We ran DFT-PBE on InGa2P3 (space group R3) and found that its cell volume per atom is 23 Å³ per atom.

We ran DFT-PBEsol on CuAu-type copper indium sulfide (-1% [100] uniaxial strain) and found that its cell volume per atom is 21 Å³ per atom. In experiments on unstrained CuInS2 (I-42d), the volume is 21.20 Å³/atom (diffraction).

We ran vdW-DF-cx on MnFeCo (space group I4mm, no. 107) (remark: doubtful) and found that its cell volume per atom is 10 Å³ per atom.

When Hf (space group Fm-3m) is calculated with MACE-MPA-0 (machine-learned potential), the cell volume per atom is 22 Å³ per atom. Measurements on Hf (P63/mmc) find a volume of 22.38 Å³/atom (diffraction).

We ran DFT-PBE on Sr$_2$HfTiO$_6$ (space group Fm$\bar{3}$m, no. 225) and found that its cell volume per atom is 13 Å³ per atom.

We ran BLYP on α-MoB2 (space group P6/mmm) (-1% biaxial strain in the (0001) plane) and found that its cell volume per atom is 9 Å³ per atom. Experiment gives unstrained MoB2 (P6/mmm) a volume of 8.27 Å³/atom (diffraction).

When TiCoNi2Si8 (space group Cmmm) is calculated with PET-OMat-S (machine-learned potential), the cell volume per atom is 14 Å³ per atom.

We ran MACE-MPA-0+D3(BJ) (machine-learned potential) on CaAl$_2$ZrO$_6$ (space group R32, no. 155) (at a pressure of 1.5 GPa) and found that its cell volume per atom is 10 Å³ per atom.